Calculated properties

[r2SCAN] NOTa (#12): calculated band gap = 2.62 eV [lab value: band gap = 2.03 eV (powder, optical)]
[r2SCAN] LiO5TiW (#38), uniaxial strain ε = +1.5% along [001] (remark: doubtful): density of states within about 0.4 eV of the Fermi level = 0.283 states/eV per atom
[PBE] berlinite AlO4P (#152), shear strain of +2.4% between the [1-100] and [11-20] directions (remark: doubtful): hole mass (harmonic mean over directions) = 3.958 m_e
[rev-vdW-DF2] Pb3C2Ge (P3m1): volume = 23.2 Å³/atom
[LDA] ottemannite Sn2S3 (Pnma), +2% biaxial strain in the (010) plane: hole mass (harmonic mean over directions) = 0.749 m_e, energy relative to the unstrained cell = 3.002 meV/atom, mean in-plane stress, positive in tension = 1.026 GPa
[r2SCAN] AlB12C2 (R-3m) (remark: doubtful: it includes the strain energy of another functional's geometry): formation energy = -0.06 eV/atom
[PBEsol] Mn2HfTiO6 (R3), -1% biaxial strain in the (0001) plane: magnetic moment = 0.00 μB/atom
[SevenNet-l3i5 (machine-learned potential)] MnO6TiZn2 (#123): volume = 11.0 Å³/atom
[PBE] Co5Cu (#187), (0001) plane strained biaxially by +1.5%: magnetic moment = 1.33 μB/atom
[LDA] SnGe9 (Imm2): formation energy = 0.02 eV/atom
[MACE-MPA-0 (machine-learned potential)] BN (#194), NiAs-type before relaxation (remark: doubtful: it includes the strain energy of another functional's geometry): formation energy = 0.37 eV/atom [lab value: BN (phase not stated): formation enthalpy = -60.7 kcal/mol (powder, 298 K, combustion calorimetry)]
[r2SCAN] CaMoO6Ti (#149): volume = 12.6 Å³/atom
[RPBE] AlLuO6Sc2 (#146): volume = 11.7 Å³/atom
[r2SCAN+D3(BJ)-ATM] ordered Sn0.875Si0.125 (#156), (10-10) plane strained biaxially by +1.5%: volume = 33.6 Å³/atom
[r2SCAN] ZnTlInO4 (R3m): hole mass (harmonic mean over directions) = 0.473 m_e
[PBEsol] Y2TaNbO8 (Pnc2): formation energy = -3.14 eV/atom
[PET-OMat-S (machine-learned potential)] GaN8Sc3Y4 (#10): lowest optical phonon at the zone centre (negative if imaginary) = -72.06 cm⁻¹
[rev-vdW-DF2] Cr2I2OSe (#25): formation energy = -0.71 eV/atom
[PBE0@PBE] K3NbO8 (I-42m), +3.6% biaxial strain in the (100) plane: calculated band gap = 5.87 eV
[optB86b-vdW] Cu2Ni (#225): bulk modulus = 125 GPa
[PBEsol] BaCd2S3 (Cmmm), on the lattice of SrCd2S3: density of states within about 0.2 eV of the Fermi level = 0.128 states/eV per atom
[PBEsol] tetragonal ClOY (#129), biaxially strained by +3% in the (001) plane, cell otherwise fixed: calculated smallest direct gap = 4.914 eV
[HSE06@PBE] MoSSe, sheet: calculated smallest direct gap = 2.111 eV
[PBE+D3(BJ)] AlBNP (#187): lattice constant a = 3.159 Å, lattice constant c = 6.924 Å, density = 2.297 g/cm³, mean distance to the nearest neighbour = 1.824 Å